DFT results

According to DFT (PBEsol), orthorhombic TiCo in Pnma has a formation energy of -0.39 eV/atom. When TiCo (Pm-3m) is measured, the formation enthalpy is -82.6 kJ/mol, or -0.428 eV/atom (298 K, direct synthesis calorimetry). At the N12 level, monoclinic Cu2TiS3 in Cc (remark: doubtful: it includes the strain energy of another functional's geometry) shows a formation energy of -0.66 eV/atom. According to DFT (r2SCAN), SnMoSSe3 in Pm (remark: doubtful: it includes the strain energy of another functional's geometry) has a formation energy of -0.42 eV/atom. At the DFT (PBEsol) level, cubic FeIrNiGa in F-43m shows a formation energy of -0.20 eV/atom. According to MACE-MPA-0 (machine-learned potential), orthorhombic ordered MgSe0.125Te0.875 in Pmm2 has a formation energy of -0.94 eV/atom. According to DFT (PBEsol), trigonal RbAlBiH in P3m1 has a formation energy of -0.26 eV/atom. At the DFT (r2SCAN) level, Ba2SrSn2O7 in I4/mmm shows a formation energy of -2.58 eV/atom. According to MACE-MPA-0 (machine-learned potential), Nb2MoNi in P4/mmm has a formation energy of -0.10 eV/atom. According to SevenNet-l3i5 (machine-learned potential), orthorhombic Ir6Al5Si in Cmmm has a formation energy of -0.87 eV/atom. According to DFT (PBEsol), Ag2HfS2Se in C2/m has a formation energy of -0.74 eV/atom. According to DFT (PBEsol), cubic BaTiO3 has a formation energy of -3.22 eV/atom. In experiments on BaTiO3 (P4mm), the formation enthalpy is -1659.8 kJ/mol, or -3.4405 eV/atom (298 K). According to DFT (r2SCAN), orthorhombic AuPd4In in Cmmm has a formation energy of -0.34 eV/atom. According to SevenNet-l3i5 (machine-learned potential), tetragonal K2NaGeOF5 in I4mm has a formation energy of -2.58 eV/atom. At the SevenNet-0+D3(BJ) (machine-learned potential) level, Ga4AlAs3Sb2 in Imm2 shows a formation energy of -0.24 eV/atom. According to WC, trigonal AuAgIn2 in P3m1 (remark: doubtful: it includes the strain energy of another functional's geometry) has a formation energy of 0.02 eV/atom. According to vdW-DF-cx, rhombohedral MnIr2In4 in R-3m (remark: not the ground state; doubtful: it includes the strain energy of another functional's geometry) has a formation energy of -0.04 eV/atom. According to hybrid DFT (HSE06), orthorhombic Hf5C4O in Immm has a formation energy of -1.42 eV/atom. At the DFT (PBEsol) level, tetragonal Zr3Te2 in I4/mmm (remark: doubtful: it includes the strain energy of another functional's geometry) shows a formation energy of -0.75 eV/atom. At the OFR2 level, Mn2Co3PtNi2 in Pmm2 (remark: doubtful: it includes the strain energy of another functional's geometry) shows a formation energy of -0.05 eV/atom. According to MACE-MPA-0 (machine-learned potential), orthorhombic TiS3 in Cmcm (remark: doubtful: it includes the strain energy of another functional's geometry) has a formation energy of -0.96 eV/atom. At the MACE-MPA-0 (machine-learned potential) level, orthorhombic ordered TaPtGe0.5Si0.5 in Pmc21 shows a formation energy of -0.59 eV/atom. According to DFT (PBEsol), monoclinic IrCo4 in C2/m has a formation energy of 0.06 eV/atom. According to OFR2, tetragonal Sc2Sb in P4/nmm has a formation energy of -0.85 eV/atom. At the AM05 level, orthorhombic Ru2AgCu3 in Amm2 shows a formation energy of 0.49 eV/atom.